{"formula": "TiFe4Ir", "sg": "F-43m", "case": "FM configuration", "xc": "HISS", "net spin moment [μB per atom]": 1.85}
{"formula": "Co2TaN3", "sg": "C2/m", "xc": "DFT-r2SCAN", "mean atomic volume [Å^3/atom]": 9.0}
{"formula": "gamma′-TiCo3", "case": "+1.5% [111] uniaxial strain, lateral dimensions fixed", "xc": "PBEsol+SOC", "density of states N(E) averaged over approximately EF ± 0.2 eV [states/eV per atom]": 1.288, "highest spin moment of any atom [Bohr magnetons]": 1.010, "largest absolute orbital contribution to an atom's magnetic moment [Bohr magnetons]": 0.052}
{"formula": "C4Cl3CoO4Ge", "sg": "R3", "case": "under 2 GPa", "xc": "rVV10", "minimum optical phonon frequency ω_min at the Γ point (imaginary modes negative) [cm⁻¹]": 76.01}
{"formula": "Ca3STe2", "sg": "P-3m1", "xc": "AM05", "me* [m_e]": 0.37}
{"formula": "RbCuF6", "sg": "R-3m", "case": "at the lattice parameters of RbAgF6", "xc": "DFT (LDA)", "hole conductivity effective mass (directional harmonic mean) [m_e]": 5.375}
{"formula": "BaScAgTe3", "sg": "Cmcm", "xc": "TASK", "hole conductivity effective mass (directional harmonic mean) [m_e]": 0.319}
{"formula": "urea phase I (CH4N2O)", "case": "under 3 GPa", "xc": "HSE06+BSE", "binding energy of the lowest zero-momentum exciton [eV]": 2.177, "optical gap (lowest bright exciton) [eV]": 5.743, "refractive index at 589 nm including excitonic effects": 1.708, "experiment": "CH4N2O (P-421m) at ambient pressure: refractive index = 1.484 (at 589 nm, in the basal plane, mineralogical optical data)"}